hexagonal LaZnGe [P6₃/mmc] was studied in WC, where its lowest optical phonon at the zone centre (negative if imaginary) equals 62.63 cm⁻¹.
Within HSE06 hybrid DFT, tetragonal ZrIr₆Al [P4/mmm] (-1% uniaxial strain along [001]) is found to have a calculated band gap of 0.00 eV.
Within optB88-vdW, C18H16S2 [P21/c] (at 4.5 GPa) is found to have a calculated band gap of 2.34 eV.
orthorhombic PtNi₅Al₆ [Cmmm] was studied in MACE-MPA-0 (machine-learned potential), where its formation energy equals -0.70 eV per atom.
Within HSE06 hybrid DFT, tetragonal Li₂BaNb₂O₇ [I4/mmm] (remark: doubtful: it includes the strain energy of another functional's geometry) is found to have a formation energy of -2.81 eV per atom.
Within r2SCAN meta-GGA, triclinic CuMnGaS₃ [P1] (spins parallel) is found to have a largest spin moment on one atom of 4.245 μB.
cubic AuIn₂ [Fm3̄m] (-1.5% uniaxial strain along [111]) was studied in SCAN+rVV10, where its volume equals 22.4 Å³ per atom. Experimentally, unstrained AuIn2 (Fm-3m) has a volume of 22.91 Å³/atom (diffraction).
tetragonal Na₂TlNbO₄ [I4̄2m] (+1% biaxial strain in the (110) plane) was studied in HSE06 hybrid DFT, where its volume equals 17.1 Å³ per atom.
monoclinic C₄H₁₀F₄GeS₂ [P2₁/c] (at 1.5 GPa) was studied in r²SCAN+D3(BJ) (remark: doubtful), where its mean electron effective mass equals 3.46 electron masses.
Within r²SCAN+D3(BJ), rhombohedral C₃H₁₂AlN [R3m] (+1.2% biaxial strain in the (11-20) plane) is found to have an energy relative to the unstrained cell of 0.101 meV/atom and a mean in-plane stress, positive in tension of 0.120 GPa.
orthorhombic IrFeZn₆ [Pmm2] was studied in DFT (PBEsol) (remark: not the ground state), where its volume equals 13.1 Å³ per atom.
Within HSE06+D3(BJ), trigonal NbMo₃Se₇Te [P3m1] (-1% biaxial strain in the (0001) plane) is found to have a density of states within about 0.4 eV of the Fermi level of 0.219 states/eV per atom.
Within HSE03, tetragonal Ba₂Ca₂AsBiS [I4mm] (on the lattice of Ba2Ca2SbBiS) is found to have a calculated band gap of 0.94 eV.
Within r2SCAN meta-GGA, tetragonal TiW₇ [P4/mmm] is found to have a lattice constant a of 4.481 Å, a lattice constant c of 6.328 Å, a density of 17.45 g/cm³ and a mean distance to the nearest neighbour of 2.741 Å.
Within r2SCAN meta-GGA, In5C3N [P63mc] (+1.5% biaxial strain in the (10-10) plane) is found to have a calculated band gap of 0.00 eV.
Within DFT (PBEsol), Ca2FeNi3P4 [P-4m2] (remark: not the ground state) is found to have a net magnetic moment of 0.15 μB per atom.
Within r2SCAN meta-GGA, tetragonal Pb₂HfNbSe₆ [P4/mmm] is found to have a formation energy of -0.66 eV per atom.
Within r2SCAN meta-GGA, Ti4NiGaN2 [P-6m2] (-1% uniaxial strain along [1-100]) is found to have a lattice constant a of 2.953 Å, a lattice constant c of 12.97 Å, a density of 5.857 g/cm³, a mean distance to the nearest neighbour of 2.219 Å, a shortest distance from Ga to its first shell of neighbours of 2.764 Å and a longest distance from Ga to its first shell of neighbours of 2.983 Å.
Within HSE06 hybrid DFT, rhombohedral Cr₃Zn₃O₈ [R3̄m] is found to have a net magnetic moment of 0.57 μB per atom.
trigonal Mg₅ZnSTe₅ [P3m1] was studied in r²SCANh, where its calculated band gap equals 2.59 eV.
Within r2SCAN meta-GGA, Tl4Se5Te [I4/m] (at 1.5 GPa) is found to have a density of states within about 0.2 eV of the Fermi level of 0.504 states/eV per atom.
Within PET-MAD-S 1.6 (machine-learned potential), trigonal RaSr₂Hg₆As₆ [P3̄1m] is found to have a bulk modulus of 45 GPa.
Within r²SCAN+D3(BJ)-ATM, Mg2Sc6O [Fm-3m] (-1.2% biaxial strain in the (001) plane) is found to have a volume of 20.3 Å³ per atom.
monoclinic Sc₅Ga₃N₈ [P2/m] was studied in DFT (PBEsol) (remark: doubtful), where its mean electron effective mass equals 0.37 electron masses.